DFT results

Q: What does RPBE give for TaSiC2 (P3m1) (remark: doubtful: it includes the strain energy of another functional's geometry)?
A: The enthalpy of formation is 0.08 eV per atom.

Q: What does GGA-PBEsol give for NiFe (Fmmm) (+1% uniaxial strain along [100])?
A: The maximum first-shell bond length around iron is 2.648 Å and the mean strain normal to the load axis is -0.299 %.

Q: What does LAK give for BePbF4 (Pnma) (remark: doubtful: it includes the strain energy of another functional's geometry)?
A: The enthalpy of formation is -3.15 eV per atom.

Task: estimate the PBE+D3(BJ) result for Ge2CO2 (I-4m2) (remark: without LO-TO splitting).
Answer: highest Γ-point phonon frequency 775 cm^-1

Q: What does r²SCAN+rVV10 give for ordered HfSn0.5Si0.5O4 (I-4m2)?
A: The effective mass of electrons is 0.58 m_0.

Q: What does r²SCAN give for TiPtS4 (P2/m) (remark: doubtful)?
A: The effective mass of electrons is 0.44 m_0.

Q: What does GGA-PBEsol give for HfV3O8 (P-4m2)?
A: The maximum local spin moment is 1.052 μ_B.

Task: estimate the rVV10 result for GaBP2 (P-6m2) (remark: without LO-TO splitting).
Answer: highest Γ-point phonon frequency 587 cm^-1

Q: What does GGA-PBE give for TaVN2 (P3m1)?
A: The crystallographic density D_x is 9.053 g/cm³, the mean distance to the closest neighbouring atom is 1.908 Å, the length of lattice vector a is 3.091 Å, the c is 5.761 Å and the mean bond length between the V site and its 4 nearest neighbours is 1.914 Å.

Task: estimate the GGA-PBEsol result for LaIrP (I41md) ((110)-plane biaxial strain: -1.5%).
Answer: atomic volume 19.8 Å³ per atom

Q: What does PW91 give for a 2D sheet of ZrSeTe?
A: The DOS within ~0.2 eV of E_F is 0.213 states/eV per atom.

Q: What does GGA-PBEsol give for Sr2ZrRuO6 (I4/m) (+3% biaxial strain in the (001) plane)?
A: The net magnetization is 0.20 μ_B/atom.

Q: What does GGA-PBEsol give for SrC2N2O2 (C2/c)?
A: The effective mass of electrons is 0.64 m_0.

Task: estimate the r²SCAN+rVV10 result for Sr3HfMn2O9 (P4mm) (under biaxial strain of -2.25% in the (001) plane, other dimensions fixed).
Answer: net magnetization 0.00 μ_B/atom

Q: What does LAK give for MgFBr (P63/mmc) (+1.2% uniaxial strain along [1-100])?
A: The atomic volume is 22.9 Å³ per atom.

Q: What does r²SCAN give for PdTe2 (P-3m1)?
A: The DOS within ~0.2 eV of E_F is 0.460 states/eV per atom, the average Fermi velocity is 6.545 10⁵ m/s and the melting point is 914.0 K.
In the lab, it shows a melting point of 1025 K.

Task: estimate the MACE-MPA-0+D3(BJ) (machine-learned potential) result for ScPb2BiO6 (Pmm2) (remark: without LO-TO splitting).
Answer: highest Γ-point phonon frequency 616 cm^-1

Q: What does MACE-MPA-0 (machine-learned potential) give for CdMn2O4 (Fddd) (remark: doubtful)?
A: The lowest q = 0 optical phonon frequency ν_opt (minus sign if imaginary) is 100.1 cm^-1.

Q: What does PET-OMat-S (machine-learned potential) give for Ca5Si3 (I4/mcm)?
A: The atomic volume is 27.0 Å³ per atom.
As measured, Ca5Si3 (I4/mcm) has a volume of 27.13 Å³/atom (diffraction).

Task: estimate the r²SCAN result for La4Rh3 (I-43d) ((110)-plane biaxial strain: +0.5%).
Answer: crystallographic density D_x 7.879 g/cm³, mean distance to the closest neighbouring atom 2.840 Å, minimum first-shell coordination distance d_min of La 2.837 Å, maximum first-shell bond length around lanthanum 2.855 Å and lattice strain perpendicular to the (110) planes -0.578 %

Task: estimate the HSE06@PBE result for zinc-blende gallium nitride.
Answer: theoretical E_g 3.02 eV
Measurements on it find a band gap of 3.3 eV (zincblende, 0 K, direct).

Q: What does PBE+D3(BJ) give for ordered Hf0.5Zr0.5Cl4 (P-1) ((100)-plane biaxial strain: -1.2%)?
A: The elastic strain energy is 0.546 meV atom⁻¹ and the ⟨σ_∥⟩ (tension positive) is -0.189 GPa.

Task: estimate the r²SCAN+rVV10 result for La2CrNiO6 (Fm-3m).
Answer: DOS within ~0.2 eV of E_F 0.642 states/eV per atom, degree of spin polarisation around E_F 100 % and maximum local spin moment 2.399 μ_B

Q: What does GGA-PBEsol give for ordered Mg0.5Zn0.5Te (P3m1) (under biaxial strain of +1.6% in the (0001) plane, other dimensions fixed)?
A: The elastic strain energy is 4.314 meV atom⁻¹ and the ⟨σ_∥⟩ (tension positive) is 1.421 GPa.